{"compound": "W2CoNi", "space_group": "P4/mmm, No. 123", "method": "DFT-PBE", "remark": "not the ground state", "crystallographic density Dx [g/cm3]": 14.96, "average nearest-neighbor distance [Å]": 2.615, "lattice parameter along the a axis [Å]": 3.191, "mean distance between the tungsten site and the 14 closest atoms [Å]": 2.784}
{"compound": "Ta2Al3C4", "space_group": "P6_3/mmc, No. 194", "system": "at 10 GPa", "method": "DFT-r2SCAN", "lattice parameter along the a axis [Å]": 3.243, "unit-cell parameter c [Å]": 21.13, "crystallographic density Dx [g/cm3]": 8.467, "average nearest-neighbor distance [Å]": 2.025, "minimum first-shell distance around Ta [Å]": 2.185, "d_max from Ta to its first coordination shell [Å]": 2.410}
{"compound": "willemite-II Si3N4", "method": "RPBE", "theoretical minimum direct band gap [eV]": 4.328, "expt.": "Si3N4 (cubic spinel, Fd-3m): band gap 4.8 eV (powder, soft X-ray absorption and emission spectroscopy)"}
{"compound": "ScTaO4", "space_group": "I-4m2, No. 119", "method": "DFT-PBE", "remark": "doubtful: it includes the strain energy of another functional's geometry", "ΔHf [eV/atom]": -3.2}
{"compound": "cubic InAs", "space_group": "F-43m, No. 216", "method": "GFN1-xTB (tight binding)", "mean atomic volume [A^3/atom]": 28, "expt.": "volume 27.79 Å³/atom (diffraction)"}
{"compound": "Zr4WSi5", "space_group": "R-3m, No. 166", "system": "at 6 GPa", "method": "DFT-PBEsol", "mean atomic volume [A^3/atom]": 18}
{"compound": "half-Heusler LuNiSb", "method": "PET-OMat-S (machine-learned potential)", "incompressibility [GPa]": 101}
{"compound": "PbSn4Se5", "space_group": "I4/mmm, No. 139", "method": "PET-OMAD-S (machine-learned potential)", "mean atomic volume [A^3/atom]": 27}
{"compound": "Mn4GaAlP4", "space_group": "C2/m, No. 12", "method": "SevenNet-0 (machine-learned potential)", "remark": "doubtful: it relaxed to a cell whose proportions differ from the given one's by over 8%", "incompressibility [GPa]": 239}
{"compound": "Nb3TaO8", "space_group": "C222, No. 21", "system": "at 16 GPa", "method": "PET-OMAD-S (machine-learned potential)", "mean atomic volume [A^3/atom]": 11}
{"compound": "NbTiAl10", "space_group": "P312, No. 149", "method": "PET-OMat-S (machine-learned potential)", "remark": "without LO-TO splitting", "maximum zone-center phonon frequency (no LO-TO splitting) [cm^-1]": 345}
{"compound": "cubic AlP", "method": "SCAN", "ΔHf [eV/atom]": -0.8, "expt.": "formation enthalpy -164.5 kJ/mol, or -0.8525 eV/atom (298 K, relative to white phosphorus)"}
{"compound": "rutile SnO2", "space_group": "P42/mnm", "system": "+1.5% biaxial strain in the (001) plane", "method": "DFT (LDA)", "mean atomic volume [A^3/atom]": 12, "expt.": "unstrained SnO2 (P42/mnm): volume 11.91 Å³/atom (diffraction)"}
{"compound": "Al2GaP3", "space_group": "Cc", "method": "HSE06@PBE", "theoretical band gap [eV]": 2.3}
{"compound": "W4CoAg", "space_group": "R-3m, No. 166", "method": "PET-OMat-S (machine-learned potential)", "ΔHf [eV/atom]": 0.8}
{"compound": "L12-ordered PtFe3", "method": "DFT-r2SCAN", "mean density of states in a window of roughly ±0.2 eV centred on EF [states/eV per atom]": 0.959, "spin polarization near EF [%]": -78.86, "maximum atom-resolved spin moment [μB]": 3.042, "expt.": "ordered moment 2.7 μB (ordered fcc, for Fe)"}